[r2SCAN+D3(BJ)-ATM] Rb4BeP2 [R-3m]: cell volume per atom = 35.5 Å³/atom
[r2SCAN-L] Ti₄VPd₃ [P4/mmm]: cell volume per atom = 15.5 Å³/atom
[r2SCAN+rVV10] Ge₃STe₂ [Cm]: cell volume per atom = 25.1 Å³/atom
[r2SCAN meta-GGA] AlN [Fm-3m], -2.4% biaxial strain in the (001) plane: cell volume per atom = 8.0 Å³/atom; vs experiment: unstrained AlN (P63mc): volume = 10.43 Å³/atom (diffraction)
[HSE06 hybrid DFT] HfCoZn [Cmcm], uniaxial [100] strain of -0.75%: cell volume per atom = 14.9 Å³/atom
[r2SCAN+rVV10] Ba2CuNiO4 [C2/m], -2% biaxial strain in the (001) plane: cell volume per atom = 15.2 Å³/atom
[DFT-LDA] MgB₂Se₂S₂ [Cm]: cell volume per atom = 17.7 Å³/atom
[rMS-RPBEl] MnP-type PtGe [Pnma]: cell volume per atom = 16.2 Å³/atom; vs experiment: volume = 16.08 Å³/atom (diffraction)
[HSE06 hybrid DFT] Cu₂Ga₂SeS₃ [C2]: cell volume per atom = 19.7 Å³/atom
[r2SCAN+SOC] YV2Ga2 [I4/mmm], at 15 GPa: cell volume per atom = 15.7 Å³/atom
[DFT (PBEsol)] Sr2ZnO2Cl2 [C2/m]: cell volume per atom = 19.8 Å³/atom
[DFT-LDA] ordered PbSe₀.₈Te₀.₂ [C2/m], uniaxial [001] strain of -0.75%: cell volume per atom = 27.9 Å³/atom
[r2SCAN+rVV10] TaAsO₅ [P4/nmm]: cell volume per atom = 12.6 Å³/atom
[GFN1-xTB (tight binding)] Ga₄Al₂BAs₇ [R3m]: cell volume per atom = 21.7 Å³/atom
[MACE-MPA-0 (machine-learned potential)] η-AuSn4 [Ccce], +1.5% uniaxial strain along [100]: cell volume per atom = 26.3 Å³/atom; vs experiment: unstrained AuSn4 (Aea2): volume = 24.84 Å³/atom (diffraction)
[BEEF-vdW] tungsten digermanide [I4/mmm]: cell volume per atom = 15.5 Å³/atom
[vdW-DF-cx] HfMo₅ [P4/mmm]: cell volume per atom = 16.1 Å³/atom
[MACE-MPA-0 (machine-learned potential)] PbAl₂Si₂O₈ [P3̄]: cell volume per atom = 14.4 Å³/atom
[DFT-LDA] vanadium ditelluride [P3̄m1] (remark: doubtful): cell volume per atom = 22.6 Å³/atom; vs experiment: VTe2 (C2/m): volume = 24.47 Å³/atom (diffraction)
[r2SCAN meta-GGA] Zn₆SeTe₅ [P4̄m2]: cell volume per atom = 27.5 Å³/atom
[DFT (PBEsol)] PbGe₇ [P4̄m2]: cell volume per atom = 24.9 Å³/atom
[HSE06 hybrid DFT] In₂AlNSb₂ [P3m1], P = 2 GPa: cell volume per atom = 24.9 Å³/atom
[r2SCAN meta-GGA] Ag₄TiTe₄ [I4̄2m]: cell volume per atom = 29.5 Å³/atom
[MS1] MgAg₂Sn [P4/mmm]: cell volume per atom = 19.0 Å³/atom